First-principles data

- TiSHBr in R3m, #160: SevenNet-l3i5+D3(BJ) (machine-learned potential) cell volume per atom 15.7 A^3/atom
- gamma-CuBr in F-43m, #216: DFT (PBEsol) cell volume per atom 22.1 A^3/atom; vs measured: volume 23.03 Å³/atom (diffraction)
- Zn2Si2SbPAs2 in C2: DFT (PBEsol) cell volume per atom 21.9 A^3/atom
- double perovskite Ba2MgMoO6: DFT (PBEsol) cell volume per atom 13.1 A^3/atom
- In2GaBP4 in Amm2: r2SCAN meta-GGA cell volume per atom 20.3 A^3/atom
- PdAu5Ag4 in Cmmm: vdW-DF3-opt2 cell volume per atom 17.0 A^3/atom
- Mn3Fe6Co2Ni4 in P-1, #2: PET-OMat-S (machine-learned potential) cell volume per atom 10.8 A^3/atom
- La2CoCuSi4 in Amm2: DFT (PBEsol) cell volume per atom 17.8 A^3/atom
- C9H9ClN2O2 in P-1, #2, biaxially strained by +1.6% in the (001) plane: HSE06+D3(BJ) cell volume per atom 10.1 A^3/atom; vs measured: unstrained C9H9ClN2O2 (P-1): volume 10.20 Å³/atom (298 K, diffraction)
- BaSr2CaTe4 in P2/m, #10: WC cell volume per atom 36.2 A^3/atom
- BaSrCo4P8 in P4/mmm, #123: r2SCAN meta-GGA cell volume per atom 16.8 A^3/atom
- K3AlF6 in I4/mmm, #139: PET-MAD-S 1.6 (machine-learned potential) cell volume per atom 16.5 A^3/atom
- V2CoIrSi2 in P-4m2, #115: DFT (PBEsol) cell volume per atom 14.2 A^3/atom
- ZrWS3Se in Pm, #6, uniaxially strained by +1.5% along [001]: rev-vdW-DF2 cell volume per atom 20.3 A^3/atom
- CoAg3Cu4 in P2/m, #10: DFT (PBEsol) cell volume per atom 13.3 A^3/atom
- NiAgCu6 in Pmm2, +2% biaxial strain in the (010) plane: r2SCAN meta-GGA cell volume per atom 12.4 A^3/atom